{"compound": "calcium silicon nitride", "space_group": "Pna2_1, No. 33", "method": "DD-PBE0", "theoretical widest gap near the Fermi level [eV]": 5.326, "theoretical gap between filled and empty levels [eV]": 5.326, "experimental value": "CaSiN2 (Pbca): optical gap 4.5 eV (at an unstated temperature, by diffuse reflectance)"}
{"compound": "Pb7S2Se2Te3", "space_group": "C2/m, No. 12", "system": "neutral Pb on the S site, periodic cell with 42 atoms", "method": "HSE06 hybrid DFT", "theoretical widest gap near the Fermi level [eV]": 0.223, "theoretical gap between filled and empty levels [eV]": 0.223}
{"compound": "NiCdCs2F6", "space_group": "Fm-3m, No. 225", "system": "substitutional Al on the Cd site, sublattice concentration 1/4", "method": "HLE16", "remark": "not the ground state; doubtful", "theoretical widest gap near the Fermi level [eV]": 2.496}
{"compound": "HfZrS2Se2", "space_group": "P3m1", "system": "Te substituting for Se (site 4 of 4), 1 in 16", "method": "GW (G0W0@r2SCAN)", "theoretical widest gap near the Fermi level [eV]": 0.935, "theoretical gap between filled and empty levels [eV]": 0.935}
{"compound": "Zn5CdS5Se", "space_group": "Cm, No. 8", "system": "neutral Se on the S site (site 1 of 5), periodic cell with 36 atoms", "method": "r2SCAN0", "theoretical widest gap near the Fermi level [eV]": 3.489, "theoretical gap between filled and empty levels [eV]": 3.489}
{"compound": "cubic cerium dioxide", "system": "substitutional C on the O site, 3.85% C-doped", "method": "HSE06 hybrid DFT", "remark": "doubtful", "theoretical widest gap near the Fermi level [eV]": 1.333, "experimental value": "undoped CeO2 (fluorite, Fm-3m): band gap 3.2 eV (single crystal, UV-visible absorption)"}
{"compound": "Zn4Cd3S4Se3", "space_group": "R3m, No. 160", "system": "neutral vacant Se site (site 1 of 3), periodic cell with 42 atoms", "method": "HSE06 hybrid DFT", "theoretical widest gap near the Fermi level [eV]": 1.734, "theoretical gap between filled and empty levels [eV]": 1.734}
{"compound": "tetragonal barium tungstate", "system": "substitutional Ru on the W site, 10% Ru-doped", "method": "TASK", "remark": "doubtful", "theoretical widest gap near the Fermi level [eV]": 2.256}